DFT results

ZrGeTe4 [Cmc21, #36] / revTPSS / unit cell dimension a: 3.972 angstrom / lattice constant b: 16.173 angstrom / cell length c: 11.012 angstrom; vs lab value: a = 3.979, b = 15.93, c = 10.996 Å (150 K, diffraction, on the paper's own axes)
Cd4As2I3 [Pa-3, #205] / PBE+D3 / unit cell dimension a: 13.010 angstrom; vs lab value: a = 12.993 Å (diffraction)
Tl3CuNb2Se12 [P21/c, #14] / BEEF-vdW / unit cell dimension a: 9.919 angstrom / lattice constant b: 13.985 angstrom / cell length c: 17.543 angstrom / crystallographic angle β: 118.59 °
Ti2AlN [P63/mmc, #194] / HSE06 hybrid DFT / unit cell dimension a: 2.961 angstrom / cell length c: 13.566 angstrom; vs lab value: a = 2.999, c = 13.65 Å
Pt2Al3 [P-3m1, #164] / vdW-DF-cx / unit cell dimension a: 4.210 angstrom / cell length c: 5.204 angstrom; vs lab value: a = 4.207, c = 5.173 Å (Ni2Al3 type, powder XRD with LaB6 standard)
chalcopyrite CuAlSe2 [I-42d, #122] / MS2 / unit cell dimension a: 5.570 angstrom / cell length c: 11.033 angstrom; vs lab value: a = 5.602, c = 10.944 Å
Na3Si17 [Fd-3m, #227] / vdW-DF-cx / unit cell dimension a: 14.737 angstrom; vs lab value: a = 14.717 Å (single crystal, X-ray diffraction from)
B20 CoSi [P213, #198] / vdW-DF2 / unit cell dimension a: 4.522 angstrom; vs lab value: a = 4.447 Å (FeSi type (B20), X-ray diffraction)
Pd [Fm-3m, #225] / optB88-vdW / unit cell dimension a: 3.941 angstrom; vs lab value: a = 3.891 Å
Ni2TaAl [Fm-3m] / DFT-LDA / unit cell dimension a: 5.866 angstrom; vs lab value: a = 5.96 Å
β-LiGaO2 / B3LYP / unit cell dimension a: 5.439 angstrom / lattice constant b: 6.387 angstrom / cell length c: 5.061 angstrom; vs lab value: a = 5.406, c = 5.013 Å (on the paper's own axes)
Pb2MnO4 [P-421c] / revTPSS / unit cell dimension a: 12.816 angstrom / cell length c: 5.140 angstrom; vs lab value: a = 12.773, c = 5.142 Å (diffraction)
ilmenite-type MnTiO3 / PBE+U / unit cell dimension a: 5.187 angstrom / cell length c: 14.506 angstrom; vs lab value: a = 5.126 Å (ilmenite)
C49 ZrSi2 / DFT (PBE) / unit cell dimension a: 3.702 angstrom / lattice constant b: 14.828 angstrom / cell length c: 3.676 angstrom; vs lab value: a = 3.706, b = 14.735, c = 3.672 Å (diffraction, on the paper's own axes)
YNiAl2 [Cmcm, #63] / HSE06+D3 / unit cell dimension a: 3.967 angstrom / lattice constant b: 10.086 angstrom / cell length c: 6.729 angstrom
diaoyudaoite (NaAl11O17) / MS2 / unit cell dimension a: 5.591 angstrom / cell length c: 22.550 angstrom; vs lab value: a = 5.594, c = 22.53 Å (β-alumina, Na2O-rich, 6.2-6.8% Na2O)
NaAlGe [P4/nmm] / vdW-DF-cx / unit cell dimension a: 4.158 angstrom / cell length c: 7.393 angstrom; vs lab value: a = 4.163, c = 7.415 Å (anti-PbFCl type, single crystal, single-crystal XRD)
Heusler Ru2MnGa / optB88-vdW / unit cell dimension a: 5.987 angstrom; vs lab value: a = 5.992 Å (L21, 298 K)
tetragonal Mn2B [I4/mcm, #140] / HSEsol / unit cell dimension a: 5.325 angstrom / cell length c: 4.607 angstrom; vs lab value: a = 5.15, c = 4.21 Å (CuAl2 type (C16))
celestine (SrSO4) [Pnma, #62] / PBE+D3 / unit cell dimension a: 8.373 angstrom / lattice constant b: 5.385 angstrom / cell length c: 6.904 angstrom; vs lab value: a = 8.377, b = 5.35, c = 6.873 Å (diffraction, on the paper's own axes)
KSb5S8 [Pc] / HSE06+D3 / unit cell dimension a: 8.000 angstrom / lattice constant b: 19.044 angstrom / cell length c: 11.711 angstrom / crystallographic angle β: 130.83 °
PbCuAsS3 [Pmn21, #31] / vdW-DF-cx / unit cell dimension a: 7.626 angstrom / lattice constant b: 7.993 angstrom / cell length c: 8.618 angstrom; vs lab value: a = 7.636, b = 8.081, c = 8.747 Å (diffraction, on the paper's own axes)
GdPd [Cmcm, #63] / r2SCAN+rVV10 / unit cell dimension a: 3.749 angstrom / lattice constant b: 10.610 angstrom / cell length c: 4.519 angstrom; vs lab value: a = 3.736, b = 10.55, c = 4.548 Å (diffraction, on the paper's own axes)
Sr(N3)2 [Fddd, #70] / RPBE / unit cell dimension a: 6.253 angstrom / lattice constant b: 11.849 angstrom / cell length c: 12.629 angstrom; vs lab value: a = 6.12, b = 11.546, c = 11.826 Å (single crystal, single-crystal X-ray diffraction, on the paper's own axes)
NbNi3 [Pmmn] / B3LYP / unit cell dimension a: 4.284 angstrom / lattice constant b: 5.093 angstrom / cell length c: 4.557 angstrom; vs lab value: a = 4.25, b = 5.11, c = 4.54 Å (diffraction, on the paper's own axes)
GdCd4O(BO3)3 [Cm, #8] / vdW-DF-cx / unit cell dimension a: 7.919 angstrom / lattice constant b: 15.683 angstrom / cell length c: 3.521 angstrom / crystallographic angle β: 99.81 °
Ni2HfGa [Fm-3m, #225] / r2SCAN+D4 / unit cell dimension a: 6.010 angstrom; vs lab value: a = 6.045 Å (diffraction)
CdP4 [P21/c] / RPBE / unit cell dimension a: 5.405 angstrom / lattice constant b: 5.270 angstrom / cell length c: 7.793 angstrom / crystallographic angle β: 99.46 °; vs lab value: a = 5.27, b = 5.19, c = 7.66 Å (X-ray diffraction, on the paper's own axes)
LiN3 [C2/m, #12] / vdW-DF3-opt2 / unit cell dimension a: 5.502 angstrom / lattice constant b: 3.274 angstrom / cell length c: 4.834 angstrom / crystallographic angle β: 104.31 °; vs lab value: a = 5.627, b = 3.319, c = 4.979 Å (on the paper's own axes)
K3SmAs2S8 [C2/c, #15] / vdW-DF-cx / unit cell dimension a: 10.357 angstrom / lattice constant b: 18.610 angstrom / cell length c: 8.835 angstrom / crystallographic angle β: 116.98 °
rhombohedral LaAlO3 [R-3c, #167] / revTPSS / unit cell dimension a: 5.366 angstrom / cell length c: 13.110 angstrom; vs lab value: a = 5.365, c = 13.111 Å (neutron powder diffraction)
Cs2CdGe3Se8 [P212121, #19] / HSE06 hybrid DFT / unit cell dimension a: 7.845 angstrom / lattice constant b: 13.757 angstrom / cell length c: 17.982 angstrom; vs lab value: a = 7.705, b = 12.682, c = 17.821 Å (293 K, diffraction, on the paper's own axes)